crystal, symmetry, case, experiment, method, remark, result
Al2PdZr2, "P4/mbm, #127", -, -, HISS, -, density of states within about 0.2 eV of the Fermi level 0.260 states/eV per atom
barium hexafluoroiridate(IV), "R-3m, #166", "(11-20) biaxial strain, ε = +1.5%", -, AM05+SOC, "doubtful: the run may have ended in a false, metastable or unconverged electronic or spin state", density of states within about 0.2 eV of the Fermi level 0.703 states/eV per atom; largest spin moment on one atom 0.001 μB
AlMo2W, "P4/mmm, #123", -, -, LDA (VWN), -, density of states within about 0.2 eV of the Fermi level 0.942 states/eV per atom; mean Fermi velocity 3.280 10⁵ m/s
Nb3ScZr2, "P-62m, #189", -, -, LDA, -, density of states within about 0.2 eV of the Fermi level 1.272 states/eV per atom
HfTaNbC3, P3m1, +1.2% biaxial strain in the (11-20) plane, -, HSEsol+SOC, -, density of states within about 0.2 eV of the Fermi level 0.226 states/eV per atom
PPdSr, "P63/mmc, #194", -, -, HSE06, -, density of states within about 0.2 eV of the Fermi level 0.259 states/eV per atom
CoPd3, Pm-3m, -, "CoPd3 (alloy, Fm-3m): ordered moment = 2 μB (for Co, neutron diffuse scattering)", r2SCAN+SOC, -, "density of states within about 0.2 eV of the Fermi level 1.486 states/eV per atom; largest spin moment on one atom 2.256 μB; largest orbital moment on one atom, in size 0.161 μB"
La6LuO2Sc, "Fm-3m, #225", -, -, r²SCAN, -, density of states within about 0.2 eV of the Fermi level 0.829 states/eV per atom
CrNi3Zn2, "P4/mmm, #123", using the MoNi3Zn2 cell parameters, -, AM05, -, density of states within about 0.2 eV of the Fermi level 0.739 states/eV per atom
nickel monosilicide, "P63/mmc, #194", -, -, BEEF-vdW, -, density of states within about 0.2 eV of the Fermi level 0.513 states/eV per atom; mean Fermi velocity 6.798 10⁵ m/s; energy relative to the Pnma structure 475.6 meV/atom
AlW2, "I4/mcm, #140", using the Nb2Al cell parameters, -, r2SCAN+rVV10, -, density of states within about 0.2 eV of the Fermi level 0.724 states/eV per atom
ordered Hf1.5Ti0.5Pd, "P4mm, #99", "(001) biaxial strain, ε = -0.8%", -, HSE12s, -, "density of states within about 0.2 eV of the Fermi level 0.560 states/eV per atom; energy relative to the unstrained cell 1.210 meV/atom; mean in-plane stress, positive in tension -1.452 GPa"
AuBa2O4, "I4/mmm, #139", -, -, r²SCAN, -, density of states within about 0.2 eV of the Fermi level 0.074 states/eV per atom
Cu2V3, "I4/mmm, #139", P = 6 GPa, -, HSE06, -, density of states within about 0.2 eV of the Fermi level 0.502 states/eV per atom
AlGeLa, "P63/mmc, #194", -, -, r²SCAN, doubtful, density of states within about 0.2 eV of the Fermi level 0.272 states/eV per atom
AuPd5, "P4/mmm, #123", -, -, optB88-vdW, doubtful, density of states within about 0.2 eV of the Fermi level 1.800 states/eV per atom